Calculated properties

Nb₅GaSb₂ (I4/mcm)
functional: r2SCAN
cell volume per atom: 18.3 Å³/atom

Cu5Sn7 (I4mm)
functional: r2SCAN
cell volume per atom: 20.3 Å³/atom

RbSnIO₆ (P6₃22)
functional: r2SCAN
cell volume per atom: 17.1 Å³/atom

Pb₂Mn₃O₈ (R-3m)
functional: r2SCAN+rVV10
cell volume per atom: 13.3 Å³/atom

ScInO3 (Ibca)
functional: r2SCAN
cell volume per atom: 12.5 Å³/atom

BiCu2O4 (I41/a)
functional: r2SCAN
cell volume per atom: 11.6 Å³/atom

V₂Mo₂O₁₁ (R-3m)
functional: r2SCAN+U
cell volume per atom: 14.1 Å³/atom

olivine-type lithium magnesium phosphate
functional: r2SCAN
cell volume per atom: 10.0 Å³/atom
lab value: volume 10.05 Å³/atom (diffraction)

MgZrO3 (R-3)
functional: r2SCAN
cell volume per atom: 11.6 Å³/atom

CuScSnS₃ (Cmc2₁)
functional: r2SCAN
cell volume per atom: 20.4 Å³/atom

Pd₂InSe₃ (P-3m1)
functional: r2SCAN+rVV10
cell volume per atom: 20.7 Å³/atom

GdCoSi (Pnma)
functional: r2SCAN
cell volume per atom: 16.9 Å³/atom

CdSnO3 (Pnma)
functional: r2SCAN
cell volume per atom: 12.1 Å³/atom

CuTiO3 (P21/c)
functional: r2SCAN
cell volume per atom: 10.8 Å³/atom

Ru₆₃Sn (Fmm2)
functional: r2SCAN
cell volume per atom: 13.6 Å³/atom

Ruddlesden-Popper strontium orthotitanate
functional: r2SCAN+rVV10
cell volume per atom: 13.5 Å³/atom
lab value: volume 13.58 Å³/atom (diffraction)